Calculated properties

| formula | space group | case | lab value | method | remark | result |
|---|---|---|---|---|---|---|
| Rb2Zn3Sn2S8 | C222 | - | - | r²SCAN | - | net magnetic moment μ 0.0 μB per atom |
| (SF6)(F2) | P-1 | - | - | G0W0@r²SCAN, before the exciton | - | calculated G₀W₀ quasiparticle gap (excitonic effects neglected) 11.96 eV |
| Hg6SnAs2S2F6 | P3m1 | - | - | r²SCAN | - | net magnetic moment μ 0.0 μB per atom |
| Ni2SbTe2 | P63/mmc | - | volume = 20.63 Å³/atom (diffraction) | r²SCAN+rVV10 | - | cell volume per atom 21 Å3/atom |
| Sc3HfC2 | R-3m | - | - | r²SCAN | - | theoretical density 5.46 g/cm^3; energy relative to competing phases 46 meV atom⁻¹; cohesive energy Ec 6.22 eV atom⁻¹; DOS(EF) 0.29 per eV per atom |
| SbB3O6 | P213 | - | - | r²SCAN | - | cell volume per atom 40 Å3/atom |
| InGa6TcSi8O28 | P1 | - | - | r²SCAN | - | E_form -2.5 eV atom⁻¹ |
| SnAs2O7 | C2 | - | - | r²SCAN | - | B0 93 GPa |
| Ta3AlN | Cmcm | - | - | r²SCAN | - | B0 233 GPa |
| Ca3Gd10Zr3S24 | P2/m | - | - | r²SCAN, with faces that a learned potential relaxed and DFT didn't | - | formation energy of a 5 nm nanoparticle from MLIP-relaxed slabs (no DFT relaxation) -1.984 eV atom⁻¹ |
| TiB2 | I41/amd | - | - | r²SCAN | - | net magnetic moment μ 0.0 μB per atom |
| Lu2Mg3O6 | C2/m | - | - | r²SCAN | - | theoretical density 6.65 g/cm^3; energy relative to competing phases 139 meV atom⁻¹; cohesive energy Ec 6.04 eV atom⁻¹ |
| Ac2Zr2O7 | P21 | - | - | HSE06 | - | cell volume per atom 15 Å3/atom |
| Ca3Al2Hf2SiO12 | I41/acd | (100) slab | - | r²SCAN | may be polar | surface energy σ 2.0 J/m² |
| Ta2C | P63/mmc | - | - | r²SCAN | - | G 141 GPa; elastic modulus (E) 357 GPa |
| BiSc3Ge12Se18 | R-3 | (11-20) slab | - | r²SCAN+rVV10 | - | surface energy σ 0.4 J/m² |
| Au4MoO5 | I-4 | - | - | r²SCAN+U | - | B0 20 GPa |
| MoRu3 | P-6m2 | - | - | r²SCAN | - | theoretical density 11.82 g/cm^3; energy relative to competing phases 108 meV atom⁻¹; cohesive energy Ec 6.07 eV atom⁻¹; DOS(EF) 0.97 per eV per atom |
| RbTaNb2O8 | P1 | - | - | HSE06 | - | calculated smallest direct band-gap energy Eg,dir 3.97 eV |
| chalcopyrite copper aluminum disulfide | - | (101) slab | - | r²SCAN | - | surface energy σ 0.6 J/m² |
| ScNiGe | Pnma | - | - | r²SCAN | - | G 68 GPa; elastic modulus (E) 175 GPa |
| ScSe2 | C2/m | - | - | r²SCAN | - | net magnetic moment μ 0.0 μB per atom |
| Hf12Ti35Re | Amm2 | - | - | r²SCAN | - | theoretical density 7.48 g/cm^3; energy relative to competing phases 67 meV atom⁻¹; cohesive energy Ec 5.13 eV atom⁻¹; DOS(EF) 0.89 per eV per atom |
| ordered Sc0.5Al0.5N | P3m1 | - | - | HSE06 | - | calculated bandgap 4.1 eV |